Calculated properties

Compound  Symmetry  Case  Functional  Atomic volume [Å³/atom]  observed
Hf₂SnS₂Se₄  P3m1  under biaxial strain of +3% in the (0001) plane  optB86b-vdW  25  -
Ti₂MoNi  Cmmm  -  DFT-PBEsol  14  -
Cu₂CoIrS₄  Pm  -  DFT (LDA)  16  -
ordered Ge₂.₅Si₀.₅C  R3m  -  SG4  16  -
ordered AgInZrTe₂.₅Se₀.₅  Pm  -  DFT-r2SCAN  29  -
CaBi₂HfO₆  R3  at a pressure of 6 GPa  DFT-PBEsol  14  -
Cs2NaTaTe4  I-42m  -  SCAN  42  -
K₂AuCuS₂  C2/m  -  DFT-r2SCAN  29  -
ordered Mg₀.₅Zn₀.₅Te  I4̄2d  -  DFT-HSE06  31  -
ordered Mg₀.₅Cd₀.₅Se₀.₅S₀.₅  Cc  -  DFT-r2SCAN  26  -
Sc₂AgSn  Fm3̄m  -  rev-vdW-DF2  21  -
ordered In₀.₅Al₀.₅P₀.₅Sb₀.₅  R3m  uniaxial strain ∥ [11̄00]: +2.4%  DFT-PBEsol  27  -
Ta₂TiC₃  Immm  -  DFT-r2SCAN  11  -
Nb₅Ag  Cmmm  uniaxial strain ∥ [100]: +3%  MACE-MPA-0 (machine-learned potential)  18  -
Sc₂PdAu₃  P4mm  -  r²SCAN+SOC  18  -
ordered CsNaSe₀.₅Te₀.₅  P4mm  -  DFT-PBEsol  36  -
BSb  P4₂/mnm  -  DFT-PBEsol  19  -
CuZn2Si  Pmm2  -  DFT (LDA)  13  -
BiInO3  Cm  -  MACE-MPA-0 (machine-learned potential)  17  BiInO3 (Pna21): volume = 13.99 Å³/atom (diffraction)
zinc-blende ZnS  -  -  r²SCAN+D3(BJ)-ATM  19  volume = 19.84 Å³/atom (diffraction)
NiCuAl₂  Fm3̄m  -  DFT-PBEsol  12  -
WRh  Pmma  under biaxial strain of -1.2% in the (010) plane  DFT-HSE06  14  -
TiV₂Ru  F4̄3m  -  DFT-r2SCAN  14  -
TiAgZn  P6̄m2  -  r²SCAN-L  16  -